Ti3WCu2 (space group P4/mmm) / TM / density of states within about 0.2 eV of the Fermi energy: 1.225 states/eV per atom
ZnZrN2 (space group I41/amd) / RPA@r2SCAN (remark: doubtful: it includes the strain energy of another functional's geometry) / ΔEf: -1.00 eV/atom
La4OsRhFe2Si8 (space group Cm), ε_biax = +1% in the (001) plane / PET-OMat-S (machine-learned potential) / strain energy per atom: 2.479 meV per atom / half-trace of the in-plane stress tensor (compression negative): 2.102 GPa
Li4HfS4 (space group I-42m) / r²SCAN / average electron effective mass: 0.72 m0
LaCoRhPt3 (space group Imma) / SevenNet-l3i5 (machine-learned potential) (remark: not the ground state) / atomic volume: 18.1 Å3/atom
Y6ScGaN8 (space group P2/m) / HSE / calculated min. direct gap: 1.316 eV / 50th-percentile optical transition energy: 6.680 eV
SnPbMg2Se2Te2 (space group P3m1), ε_biax = -1% in the (0001) plane / TASK / directionally averaged hole effective mass (harmonic mean): 0.624 m0 / 50th-percentile optical transition energy: 4.985 eV
Ba3P2O8 (space group R-3m) / MACE-MPA-0 (machine-learned potential) / atomic volume: 15.2 Å3/atom [measured: volume 14.64 Å³/atom (diffraction)]
Ti6Nb3FeRu2 (space group Cmmm) / r²SCAN / length of lattice vector a: 4.307 Å / lattice parameter b: 12.89 Å / unit-cell parameter c: 6.788 Å / theoretical density: 7.260 g/cc / average nearest-neighbor distance: 2.662 Å / distance from ruthenium to the closest atom in its first coordination shell: 2.598 Å
Rh5GaAs (space group P4/mmm), cell parameters taken from Pt5GaAs / GGA-PBEsol / reflectance R at λ = 589 nm: 59.90 % / refractive index at 589 nm: 3.148 / imaginary refractive index (589 nm): 3.768 / imaginary refractive index (193 nm): 1.720
LuVNO (space group P4/mmm) / TPSS / net spin moment: 0.00 Bohr magnetons per atom
ZnSe (space group R3m), ε_biax = +1% in the (0001) plane / Stillinger-Weber (force field) / atomic volume: 23.0 Å3/atom [measured: unstrained ZnSe (F-43m): volume 22.55 Å³/atom (diffraction)]